DFT results

Crystal & Space group & Case & expt. & Method & Remark & Result \\
\hline
Li2ScTaSe4 & P2/m & - & - & PET-OMAD-S (machine-learned potential) & - & cell volume per atom 18.7 Å³/atom \\
Sc$_2$Ga$_2$AlN$_5$ & R3m, No. 160 & with the lattice vectors of Sc$_2$In$_2$AlN$_5$ & - & r2SCAN+rVV10 & - & average electron effective mass 0.36 mₑ \\
Ni9Pt2Co & P4/mmm & - & - & r2SCAN & - & total magnetic moment per atom 0.80 Bohr magnetons per atom \\
In$_4$AlP$_2$Sb$_3$ & Imm2, No. 44 & biaxial ε$_∥$ = -1%, (001) plane & - & PBE0 & - & calculated band gap E$_g$ 1.20 eV \\
molybdenum diselenide & - & sheet, uniaxially strained in-plane by +0.5%, normal to a shortest lattice vector & - & Stillinger-Weber (force field) & - & lowest zone-centre optic mode frequency (negative when imaginary) 166.6 1/cm \\
NbMoCN & Pmn2$_1$, No. 31 & - & - & PBE & - & cell volume per atom 10.5 Å³/atom \\
Ge$_3$Si$_3$N$_8$ & Pm, No. 6 & -0.75% axial strain in the [010] direction & - & PBEsol & - & cell volume per atom 11.3 Å³/atom \\
cadmium thiogallate & Fd$\bar{3}$m, No. 227 & +1.2% axial strain in the [001] direction & - & r2SCAN & - & ΔE vs. the undeformed cell 0.249 meV per atom; axial stress under uniaxial loading (tensile positive) 0.371 GPa \\
Pb5S2Se3 & C2/m & - & - & PBEsol & doubtful & average electron effective mass 0.13 mₑ \\
CaCH$_2$Se$_3$Cl & C2/m, No. 12 & - & - & BLYP & doubtful: it includes the strain energy of another functional's geometry & E$_{form}$ -0.52 eV per atom \\
SrTiO3 & P4mm & - & SrTiO3 (Pm-3m): refractive index = 2.409 (single crystal, at 589 nm); SrTiO3 (perovskite, Pm-3m): electronic permittivity = 5.2; SrTiO3 (phase not stated): size of the birefringence = 0.0024 (single crystal, fully 18O-substituted, approximate low-temperature maximum, under 1.40 kV/cm along [110], rotating analyzer) & AM05 & - & average electronic part of the relative permittivity 6.159; static refractive index n(0) averaged over directions 2.482; refractive index difference n$_e$ − n$_o$ -0.061 \\
Ga$_2$AlBAs$_4$ & Pm, No. 6 & -0.75% axial strain in the [100] direction & - & revPBE+D3(BJ) & - & hole effective mass m$_h$* harmonically averaged over directions 0.126 mₑ \\
PbSi6C7 & R3m & - & - & revPBE & - & near-Fermi-level density of states (DOS, window half-width ≈ 0.4 eV) 0.035 states/eV per atom \\
OsGe & P2$_1$3, No. 198 & biaxial ε$_∥$ = +0.8%, (111) plane & - & PBEsol & - & ΔE vs. the undeformed cell 2.427 meV per atom; average in-plane stress (σ$_{xx}$ + σ$_{yy}$)/2 (tensile > 0) 3.305 GPa \\
Mn$_6$BiO$_8$ & Fm$\bar{3}$m, No. 225 & - & - & PBE+U & - & cell volume per atom 16.0 Å³/atom \\
PbPt$_3$S$_4$ & Pmmm, No. 47 & - & - & PET-OMat-S (machine-learned potential) & - & cell volume per atom 21.8 Å³/atom \\
hcp calcium & P6$_3$/mmc, No. 194 & - & Ca (Fm-3m): volume = 43.34 Å³/atom (diffraction) & MEAM (force field) & - & cell volume per atom 43.5 Å³/atom \\
orthorhombic platinum silicide & - & biaxial ε$_∥$ = -2.25%, (010) plane & unstrained PtSi (Pnma): volume = 14.95 Å³/atom (diffraction) & PBEsol & - & cell volume per atom 14.6 Å³/atom \\
bismuth cobaltite & R3c, No. 161 & biaxial ε$_∥$ = +2%, (0001) plane & - & PBEsol & - & ΔE vs. the undeformed cell 8.414 meV per atom; average in-plane stress (σ$_{xx}$ + σ$_{yy}$)/2 (tensile > 0) 6.408 GPa \\
MgS & P63mc & - & - & HSE06@PBE & - & calculated band gap E$_g$ 4.64 eV \\
TaNbC$_2$ & R$\bar{3}$m, No. 166 & biaxial ε$_∥$ = -1.5%, (0001) plane & - & PET-OMat-S (machine-learned potential) & - & ΔE vs. the undeformed cell 8.405 meV per atom; average in-plane stress (σ$_{xx}$ + σ$_{yy}$)/2 (tensile > 0) -8.162 GPa \\
MoSSe & P$\bar{6}$m2, No. 187 & shear strain of +2.25% between the [11$\bar{2}$0] and [1$\bar{1}$00] directions & - & PBE+D3(BJ) & - & lowest zone-centre optic mode frequency (negative when imaginary) 32.77 1/cm \\
Mg$_3$SeTe$_2$ & P3m1, No. 156 & biaxial ε$_∥$ = -1%, (0001) plane & - & PBEsol & - & lowest zone-centre optic mode frequency (negative when imaginary) 30.74 1/cm; average electronic part of the relative permittivity 5.399; static refractive index n(0) averaged over directions 2.324 \\
MgZn$_2$Te$_3$ & P3m1, No. 156 & - & - & SCAN & - & calculated minimum direct energy gap 1.645 eV \\